Computed values

HSE06@PBE run on rock-salt rubidium iodide (Fm-3m, No. 225) finished: calculated bandgap energy = 4.8 eV; vs experiment: band gap 6.1 eV (rocksalt)
SCC-DFTB (tight binding) run on dhcp metallic silver, at 2.5 GPa finished: calculated bandgap energy = 0.0 eV; vs experiment: Ag (Fm-3m) at ambient pressure: band gap 0 eV (a metal, no gap)